Computed values

6H-SiC in P63mc, +2.4% biaxial strain in the (0001) plane | r²SCAN (remark: without LO-TO splitting) | highest-frequency Γ mode without LO–TO splitting: 932 cm⁻¹ [observed: unstrained SiC (3C (zinc blende), F-43m): highest zone-centre phonon = 797.5 cm⁻¹ (292 K, FTIR reflectance)]
RhAs2 in P21/c | GGA-PBEsol (remark: without LO-TO splitting) | highest-frequency Γ mode without LO–TO splitting: 300 cm⁻¹
In4AuPd2 in C2/m, under +1.5% shear between [010] and [001] | MACE-MPA-0 (machine-learned potential) (remark: without LO-TO splitting) | highest-frequency Γ mode without LO–TO splitting: 147 cm⁻¹
Mo2TaTi in F-43m | PET-OMat-S (machine-learned potential) (remark: without LO-TO splitting) | highest-frequency Γ mode without LO–TO splitting: 254 cm⁻¹